PBEsol gives HfTa₂O₇ (Pa3̄) a computed min. direct gap of 4.185 eV.
SevenNet-l3i5 (machine-learned potential) predicts that Ta2Nb4Mo5W (Cm) has a K0 of 225 GPa.
MACE-MPA-0 (machine-learned potential) gives ordered Ba₀.₅Sr₀.₅ZrO₃ (Imm2) a min. optical phonon freq. at Γ (imag. as negative) of -35.22 cm^-1.
PET-MAD-S 1.6 (machine-learned potential) predicts that ordered Cd₀.₅Hg₀.₅Te (Pmn2₁) has a formation energy per atom of -0.35 eV atom⁻¹.
r2SCAN predicts that rock-salt barium oxide (applied [001]–[110] shear of +3%) has a strain energy of 2.074 meV/atom and a shear stress τ of 1.035 GPa.
PET-OMat-S (machine-learned potential) gives SrCa₂Mg₆Sb₆ (P3̄1m) a formation energy per atom of -0.72 eV atom⁻¹.
optPBE-vdW gives titanium orthosilicate (TiSiO₄) (P6₃mc) a computed bandgap energy of 3.96 eV.
mTASK gives LiAgTa2S6 (R3) a hole eff. mass (directional harmonic avg.) of 1.042 mₑ.
MACE-MPA-0 (machine-learned potential) gives BaCaY4O8 (F-43m) a formation energy per atom of -3.44 eV atom⁻¹.
PBEsol predicts that calcium fluoride (CaF₂) (Fm3̄m) ((110) in-plane biaxial strain of +3%) has an average volume per atom of 13.7 Å³/atom. Experimentally, unstrained CaF2 (Fm-3m) has a volume of 13.59 Å³/atom (298 K, diffraction).
HSE06 predicts that ordered Ta₀.₅Nb₀.₅AsO₅ (Amm2) has a formation energy per atom of -1.93 eV atom⁻¹.
HSE06 predicts that cobalt distannide (CoSn₂) (I4/mcm) (uniaxially strained by -1.5% along [110]) (remark: without LO-TO splitting) has a highest optical phonon frequency at Γ of 237 cm^-1.
r2SCAN gives ZrRu₂Ge (P4/mmm) a K0 of 217 GPa.
SCAN gives Ba₂TiSnSe₆ (Fm3̄m) (remark: doubtful) a DOS within ~0.2 eV of EF of 0.361 states/eV per atom.
MACE-MPA-0+D3(BJ) (machine-learned potential) predicts that MgCuP (F4̄3m) has a longitudinal acoustic velocity (polycrystalline average) of 6.012 km s⁻¹, a transverse elastic wave velocity in the polycrystal of 3.210 km s⁻¹ and a Debye temperature from elastic wave velocities of 429.1 K.
PET-OMat-S (machine-learned potential) predicts that zinc-blende beryllium selenide (F4̄3m) (applied [001]–[110] shear of +3%) has a strain energy of 3.177 meV/atom and a shear stress τ of 1.985 GPa.
LDA (VWN) predicts that Al2PSb (C2/m) has a DOS within ~0.2 eV of EF of 0.369 states/eV per atom and an avg. Fermi velocity vF of 8.645 10⁵ m/s.
PBEsol predicts that BaLaIr (P3m1) has an elastic modulus C13 of 11.60 GPa, an elastic modulus C33 of 22.68 GPa, an elastic modulus C44 of 4.99 GPa, a ħω_p (directional average) of 2.574 eV, an in-plane Drude plasma frequency of 2.787 eV and an unscreened plasma frequency along c of 2.083 eV.
r2SCAN+rVV10 predicts that Fe3PbGe2 (P-6m2) has an average volume per atom of 16.6 Å³/atom.
PBEsol gives RuPtGa₂ (P4/mmm) (remark: without LO-TO splitting) a highest optical phonon frequency at Γ of 235 cm^-1.
GW (G₀W₀@HSE06) predicts that silver aluminate (AgAlO₂) (I4̄2d) has a computed min. direct gap of 3.427 eV.
BLYP predicts that CuAlSn₂O₆ (R3) has a DOS within ~0.2 eV of EF of 0.792 states/eV per atom.
r2SCAN gives C49 zirconium disilicide (uniaxially strained by -1.5% along [100]) a DOS within ~0.2 eV of EF of 0.224 states/eV per atom, a strain energy of 2.530 meV/atom and a uniaxial tensile stress (negative in compression) of -3.212 GPa.
MACE-MPA-0 (machine-learned potential) predicts that ordered Ti₃In₀.₅Ga₀.₅ (P6̄m2) (remark: without LO-TO splitting) has a highest optical phonon frequency at Γ of 208 cm^-1.